r2SCAN+rVV10 gives ScAgTe2 (P-3m1, No. 164) a V/N of 26.1 A^3/atom.
r2SCAN+rVV10 gives Sb2As2Se5I2 (C2, No. 5) a V/N of 30.4 A^3/atom.
r2SCAN meta-GGA gives SrBaH3 (P-6m2, No. 187) a V/N of 18.8 A^3/atom.
Experimentally, NiAs2 (Pnnm) has a volume of 16.29 Å³/atom (diffraction). r2SCAN+rVV10 predicts that rammelsbergite (nickel diarsenide) has a V/N of 16.1 A^3/atom.
r2SCAN meta-GGA gives LaB2C6 (Pmmm, No. 47) a V/N of 11.3 A^3/atom.
r2SCAN+rVV10 predicts that Rb3C6H2 (R-3m) has a V/N of 17.8 A^3/atom.
r2SCAN+rVV10 predicts that Zr2ONCl2 (R3m, No. 160) has a V/N of 17.3 A^3/atom.
r2SCAN meta-GGA predicts that ScKO2 (P6_3/mmc, No. 194) has a V/N of 13.6 A^3/atom.
r2SCAN meta-GGA predicts that MoZn9 (R3m) has a V/N of 14.3 A^3/atom.
r2SCAN meta-GGA gives ScPa3N6 (R-3) a V/N of 15.1 A^3/atom.
r2SCAN meta-GGA gives FeNi2P2 (C2/m) a V/N of 12.2 A^3/atom.
vdW-DF-cx predicts that AuCl (P42/ncm) has a V/N of 24.6 A^3/atom.
r2SCAN+rVV10 gives VNa2O2N (C222_1, No. 20) a V/N of 14.0 A^3/atom.
r2SCAN+rVV10 predicts that Ag2ZnSnS4 (I-42m) has a V/N of 22.6 A^3/atom.
r2SCAN meta-GGA gives InAgGeSe4 (I-4, No. 82) a V/N of 26.9 A^3/atom.
DFT (PBE) gives ZnSr2P2 (P-6m2, No. 187) a V/N of 26.1 A^3/atom.
r2SCAN meta-GGA predicts that YLiRb2Br6 elpasolite has a V/N of 33.0 A^3/atom.
r2SCAN meta-GGA predicts that LiMg2Ni2Sb2 (I-42d) has a V/N of 16.6 A^3/atom.
r2SCAN meta-GGA gives AlNa2BS4 (I-42m, No. 121) a V/N of 20.0 A^3/atom.
When Cs2SnAs2 (Ibam) is measured, the volume is 39.40 Å³/atom (diffraction). r2SCAN+rVV10 gives Cs2SnAs2 (Ibam) a V/N of 39.3 A^3/atom.
r2SCAN meta-GGA gives CdNa2F4 (I-42d, No. 122) a V/N of 11.9 A^3/atom.
optB86b-vdW gives Bi2Ca4Te3Cl2 (P-3m1, No. 164) a V/N of 32.4 A^3/atom.
r2SCAN+rVV10 gives Sr2Mg3CdAs4 (Cm) a V/N of 24.9 A^3/atom.
r2SCAN meta-GGA gives GaSrSbO (P6_3mc, No. 186) a V/N of 23.7 A^3/atom.